Simulation summary

With PET-OMat-S (machine-learned potential), we obtain for Li₂TaNbO₆ [Amm2] ((001) biaxial strain, ε = +0.5%) a direction-averaged lattice contribution to the thermal conductivity at 300 K of 4.048 W/m·K and an isotopically pure lattice thermal conductivity κ_pure at 300 K, averaged over x, y and z of 4.074 W/m·K.

With PET-OMAD-S (machine-learned potential), we obtain for aluminum antimonate [Cmcm] a direction-averaged lattice contribution to the thermal conductivity at 300 K of 7.543 W/m·K and an isotopically pure lattice thermal conductivity κ_pure at 300 K, averaged over x, y and z of 7.564 W/m·K.

With DFT-PBEsol, we obtain for Li₆BiSb [Pmmn] (periodic 2/2 multilayer) a direction-averaged lattice contribution to the thermal conductivity at 300 K of 1.877 W/m·K and an isotopically pure lattice thermal conductivity κ_pure at 300 K, averaged over x, y and z of 1.889 W/m·K.

With PET-MAD-S 1.6 (machine-learned potential), we obtain for Al₄P₃N [P-43m] a direction-averaged lattice contribution to the thermal conductivity at 300 K of 71.96 W/m·K and an isotopically pure lattice thermal conductivity κ_pure at 300 K, averaged over x, y and z of 71.97 W/m·K.

With DFT-r2SCAN, we obtain for calcium oxide [P6₃/mmc] a direction-averaged lattice contribution to the thermal conductivity at 300 K of 18.37 W/m·K, a κph(300 K) perpendicular to the c axis of 17.88 W/m·K, a κL along the c axis at 300 K of 19.36 W/m·K and an isotopically pure lattice thermal conductivity κ_pure at 300 K, averaged over x, y and z of 18.94 W/m·K. Experimentally, CaO (Fm-3m) has a thermal conductivity of 14 W/(m K) (ceramic, pore-free) and a thermal conductivity of 30 W/(m K) (300 K).

Calculations on ordered Sc₀.₅Al₀.₅N [Pmc2₁] (uniaxial strain ε = +1.5% along [010]) with PET-MAD-S 1.6 (machine-learned potential) (remark: doubtful: it relaxed to a cell whose proportions differ from the given one's by over 8%) yield a direction-averaged lattice contribution to the thermal conductivity at 300 K of 47.47 W/m·K and an isotopically pure lattice thermal conductivity κ_pure at 300 K, averaged over x, y and z of 47.48 W/m·K.

Calculations on Mg2SeS [P-4m2] (1 + 1 superlattice) with DFT-PBEsol yield a direction-averaged lattice contribution to the thermal conductivity at 300 K of 15.19 W/m·K, a κph(300 K) perpendicular to the c axis of 16.39 W/m·K, a κL along the c axis at 300 K of 12.80 W/m·K and an isotopically pure lattice thermal conductivity κ_pure at 300 K, averaged over x, y and z of 16.09 W/m·K.

Calculations on ZnGa6SnN8 [P-42m] with DFT-PBEsol (remark: doubtful) yield a direction-averaged lattice contribution to the thermal conductivity at 300 K of 65.25 W/m·K, a κph(300 K) perpendicular to the c axis of 66.94 W/m·K, a κL along the c axis at 300 K of 61.88 W/m·K and an isotopically pure lattice thermal conductivity κ_pure at 300 K, averaged over x, y and z of 71.20 W/m·K.

With DFT-r2SCAN, we obtain for Na₂GaAlO₄ [I-4] a direction-averaged lattice contribution to the thermal conductivity at 300 K of 6.497 W/m·K, a κph(300 K) perpendicular to the c axis of 6.613 W/m·K, a κL along the c axis at 300 K of 6.265 W/m·K and an isotopically pure lattice thermal conductivity κ_pure at 300 K, averaged over x, y and z of 6.508 W/m·K.

Calculations on chalcopyrite zinc tin arsenide with PET-OMat-S (machine-learned potential) yield a direction-averaged lattice contribution to the thermal conductivity at 300 K of 12.45 W/m·K, a κph(300 K) perpendicular to the c axis of 12.30 W/m·K, a κL along the c axis at 300 K of 12.75 W/m·K and an isotopically pure lattice thermal conductivity κ_pure at 300 K, averaged over x, y and z of 12.73 W/m·K. Experimentally, ZnSnAs2 (I-42d) has a thermal conductivity of 15 W/(m K) (chalcopyrite, 300 K).

Calculations on kesterite-type CZTSe (uniaxial strain ε = -1% along [001]) with PET-OMAD-S (machine-learned potential) yield a direction-averaged lattice contribution to the thermal conductivity at 300 K of 6.375 W/m·K, a κph(300 K) perpendicular to the c axis of 6.378 W/m·K, a κL along the c axis at 300 K of 6.370 W/m·K and an isotopically pure lattice thermal conductivity κ_pure at 300 K, averaged over x, y and z of 6.458 W/m·K. When Cu2ZnSnSe4 (I-4) is measured, the thermal conductivity is 3.75 W/(m K) (at slightly above 300 K, on a pressed powder). When unstrained Cu2ZnSnSe4 (I-4) is measured, the thermal conductivity is 3.3 W/(m K) (300 K).

With PET-MAD-S 1.6 (machine-learned potential), we obtain for Zn₆S₅Se [P3m1] a direction-averaged lattice contribution to the thermal conductivity at 300 K of 17.96 W/m·K, a κph(300 K) perpendicular to the c axis of 19.12 W/m·K, a κL along the c axis at 300 K of 15.63 W/m·K and an isotopically pure lattice thermal conductivity κ_pure at 300 K, averaged over x, y and z of 19.05 W/m·K.

Calculations on AlB₂N₂P [I-4m2] (external pressure of 20 GPa) with PET-OMat-S (machine-learned potential) yield a direction-averaged lattice contribution to the thermal conductivity at 300 K of 142.9 W/m·K, a κph(300 K) perpendicular to the c axis of 154.0 W/m·K, a κL along the c axis at 300 K of 120.7 W/m·K and an isotopically pure lattice thermal conductivity κ_pure at 300 K, averaged over x, y and z of 147.7 W/m·K.

With DFT-r2SCAN, we obtain for GaAl3N4 [C2/m] (-3% biaxial strain in the (001) plane) (remark: doubtful: two programs disagree under PBEsol) a direction-averaged lattice contribution to the thermal conductivity at 300 K of 33.71 W/m·K.

Calculations on NaBeP [P6₃/mmc] with DFT-r2SCAN yield a direction-averaged lattice contribution to the thermal conductivity at 300 K of 16.70 W/m·K, a κph(300 K) perpendicular to the c axis of 22.26 W/m·K, a κL along the c axis at 300 K of 5.573 W/m·K and an isotopically pure lattice thermal conductivity κ_pure at 300 K, averaged over x, y and z of 16.70 W/m·K.

Calculations on zirconium disulfide [P6₃mc] with PET-OMat-S+D3(BJ) (machine-learned potential) yield a direction-averaged lattice contribution to the thermal conductivity at 300 K of 8.980 W/m·K, a κph(300 K) perpendicular to the c axis of 12.29 W/m·K, a κL along the c axis at 300 K of 2.360 W/m·K and an isotopically pure lattice thermal conductivity κ_pure at 300 K, averaged over x, y and z of 9.129 W/m·K. When ZrS2 (P-3m1) is measured, the thermal conductivity is 2.22 W/(m K).

Calculations on Li₂Ba₂BiAs [P-6m2] with DFT-PBEsol (remark: doubtful: two programs disagree under PBEsol) yield a direction-averaged lattice contribution to the thermal conductivity at 300 K of 1.340 W/m·K, a κph(300 K) perpendicular to the c axis of 1.474 W/m·K and an isotopically pure lattice thermal conductivity κ_pure at 300 K, averaged over x, y and z of 1.358 W/m·K.

With PET-MAD-S 1.6 (machine-learned potential), we obtain for Ga₆AlAs₇ [R3m] a direction-averaged lattice contribution to the thermal conductivity at 300 K of 29.47 W/m·K, a κph(300 K) perpendicular to the c axis of 32.53 W/m·K, a κL along the c axis at 300 K of 23.34 W/m·K and an isotopically pure lattice thermal conductivity κ_pure at 300 K, averaged over x, y and z of 30.00 W/m·K.

With DFT-r2SCAN, we obtain for ordered Mg₀.₅Zn₀.₅O [P4/mmm] (uniaxial strain ε = -3% along [110]) a direction-averaged lattice contribution to the thermal conductivity at 300 K of 20.16 W/m·K, a κph(300 K) perpendicular to the c axis of 21.84 W/m·K, a κL along the c axis at 300 K of 16.80 W/m·K and an isotopically pure lattice thermal conductivity κ_pure at 300 K, averaged over x, y and z of 20.76 W/m·K.

With DFT-r2SCAN, we obtain for NaMgAs [R-3m] a direction-averaged lattice contribution to the thermal conductivity at 300 K of 5.485 W/m·K, a κph(300 K) perpendicular to the c axis of 6.327 W/m·K, a κL along the c axis at 300 K of 3.801 W/m·K and an isotopically pure lattice thermal conductivity κ_pure at 300 K, averaged over x, y and z of 5.520 W/m·K.

Calculations on Al₃P₂Sb [I-4m2] with PET-MAD-S 1.6+D3(BJ) (machine-learned potential) yield a direction-averaged lattice contribution to the thermal conductivity at 300 K of 31.75 W/m·K, a κph(300 K) perpendicular to the c axis of 36.61 W/m·K and an isotopically pure lattice thermal conductivity κ_pure at 300 K, averaged over x, y and z of 32.17 W/m·K.

With DFT-PBEsol, we obtain for CaF2 [Fm-3m] a direction-averaged lattice contribution to the thermal conductivity at 300 K of 8.794 W/m·K and an isotopically pure lattice thermal conductivity κ_pure at 300 K, averaged over x, y and z of 8.833 W/m·K. In experiments on it, the thermal conductivity is 9.71 W/(m K) (fluorite).

With DFT-PBEsol, we obtain for Hg4Te3S [P-43m] (remark: doubtful) a direction-averaged lattice contribution to the thermal conductivity at 300 K of 0.406 W/m·K and an isotopically pure lattice thermal conductivity κ_pure at 300 K, averaged over x, y and z of 0.407 W/m·K.

With PET-MAD-S 1.6 (machine-learned potential), we obtain for ordered Ge₀.₂₅Si₀.₇₅ [P3m1] a direction-averaged lattice contribution to the thermal conductivity at 300 K of 83.20 W/m·K, a κph(300 K) perpendicular to the c axis of 92.74 W/m·K, a κL along the c axis at 300 K of 64.11 W/m·K and an isotopically pure lattice thermal conductivity κ_pure at 300 K, averaged over x, y and z of 94.22 W/m·K. Experiment gives Ge0.25Si0.75 (alloy, amorphous) a thermal conductivity of 0.76 W/(m K) (298 K, cross-plane, sputtered film), a thermal conductivity of 0.76 W/(m K) (298 K, sputtered film, out-of-plane) and a thermal conductivity of 0.76 W/(m K) (film, differential 3-omega).